First-principles data

formula, space group, case, method, remark, result, expt.
LaLuH6, R-3m, -, WC, doubtful, electronic density of states near the Fermi level (within about 0.2 eV) 0.040 states/eV per atom, -
BiTiO3, Pm-3m, -, PBE, -, atomic volume 12.5 Å^3/atom, -
B20 FeSi, -, -, PET-OMat-S (machine-learned potential), without LO-TO splitting, highest optical phonon frequency at Γ 467 cm-1, "highest zone-centre phonon 436 cm⁻¹ (cubic B20, Raman scattering)"
Tl2CO3, C2/m, (010) in-plane biaxial strain of +1.5%, AM05, doubtful, hole conductivity effective mass (directional harmonic mean) 2.519 m0, -
HfZrS2Se2, P-3m1, (0001) in-plane biaxial strain of -1%, PBE+D3(BJ), -, calculated energy gap 0.00 eV, -
NbO2, I41/amd, -, revPBE, -, electronic density of states near the Fermi level (within about 0.2 eV) 0.262 states/eV per atom, -
Hf2N2ClBr, Pmm2, -, PBE+D3(BJ), without LO-TO splitting, highest optical phonon frequency at Γ 680 cm-1, -
GeSc2SeTe3, -, atomically thin sheet, PBE, doubtful, work function Φ 4.83 eV, -
PdZnP4, Pc, -, PBEsol, -, atomic volume 16.8 Å^3/atom, -
SrV2P4O14, P-1, under uniaxial strain of -1.5% in the [010] direction, PET-OMat-S+D3(BJ) (machine-learned potential), -, atomic volume 12.5 Å^3/atom, -
VPt2S6, C2/m, -, PBE+D3(BJ), -, mass density 6.720 g/cm^3; average distance from each atom to its closest neighbor 2.380 Å; lattice parameter a 18.04 Å; cell parameter along the b axis 3.477 Å; c-axis length 4.991 Å; conventional-cell β 90.00 degrees, -
BiAsSTe2, -, atomically thin sheet, PBEsol+D3(BJ), doubtful, ionization potential (IP) 5.08 eV, -
SnGe, Imm2, -, LDA, doubtful, electronic density of states near the Fermi level (within about 0.2 eV) 0.122 states/eV per atom, -
Nb3W2Mo2, Fmm2, (001) in-plane biaxial strain of +2.25%, r2SCAN, -, distance from niobium to the furthest atom in its first coordination sphere 3.312 Å; out-of-plane strain ε⊥ for the (001) orientation -2.545 %, -
TiTa2NbN4, P2/m, under 3 GPa pressure, r2SCAN, -, electronic density of states near the Fermi level (within about 0.2 eV) 0.421 states/eV per atom, -
LuGa2AlO6, R3, -, PBE, -, atomic volume 10.4 Å^3/atom, -
YAlO3, Pm-3m, on the lattice of LaAlO3, r2SCAN, -, bulk modulus K 154 GPa, YAlO3 (Pnma): bulk modulus 192 GPa (isothermal equation of state from diffraction to 8.8 GPa)
InAlN2, Cm, "uniaxially strained by +3% along [100], zero transverse strain", HSE06+D3(BJ), -, calculated energy gap 2.38 eV, "Al0.5In0.5N (alloy, wurtzite, P63mc): optical gap 2.56 eV (film, sputtered on sapphire, degenerate n-type 10^20-10^21 cm-3, Burstein-Moss shifted)"
GaS, -, atomically thin sheet, HSE06@PBE, -, calculated Eg^dir 3.810 eV, -
LiBa5V4O15, P1, -, PBE+U, -, ΔEf -2.87 eV atom⁻¹, -
C14 HfFe2, -, "uniaxially strained by +2.25% along [0001], zero transverse strain", PET-OMat-S (machine-learned potential), -, energy relative to the unstrained structure 4.794 meV/atom; stress along the uniaxial loading direction (positive for tension) 4.913 GPa, -
Mo3AlC2, P63/mmc, -, LDA, doubtful: it includes the strain energy of another functional's geometry, ΔEf -0.12 eV atom⁻¹, -
SiGe, Imm2, -, LDA, -, atomic volume 20.6 Å^3/atom, -
CuCr4FeS8, F-43m, -, r2SCAN, doubtful: it includes the strain energy of another functional's geometry, ΔEf -0.91 eV atom⁻¹, -
Fe3Co7, Amm2, (001) in-plane biaxial strain of -2%, SevenNet-0 (machine-learned potential), -, energy relative to the unstrained structure 4.985 meV/atom; ⟨σ∥⟩ (tension positive) -3.775 GPa, -
GaAl3N4, P-43m, (001) in-plane biaxial strain of +2%, r2SCAN, -, calculated energy gap 3.76 eV, "GaAl3N4 (alloy, P63mc): band gap 5.2 eV (film, doped, 295 K, photoluminescence)"
Mg2Zn2SeTe3, Pmm2, +5.4% [001]/[010] shear strain, PBE, -, wavenumber of the lowest-lying optical phonon at the Brillouin zone centre (negative if imaginary) 47.61 cm-1, -
Sc2In3AlN6, Pmm2, -, PET-MAD-S 1.6 (machine-learned potential), -, atomic volume 11.5 Å^3/atom, -
CaHf2O5, Cmcm, -, LDA, -, electron band mass 2.03 m0, -
Zn3InAlO6, R3m, -, r2SCAN, -, atomic volume 11.5 Å^3/atom, -
HgTe, P3221, -, r2SCAN, -, bulk modulus K 13 GPa, HgTe (F-43m): bulk modulus 42.3 GPa
As2Te3, C2/m, -, PET-OMAD-S+D3(BJ) (machine-learned potential), without LO-TO splitting, highest optical phonon frequency at Γ 193 cm-1, "highest zone-centre phonon 200 cm⁻¹ (alpha, monoclinic, powder, 300 K, Raman spectroscopy)"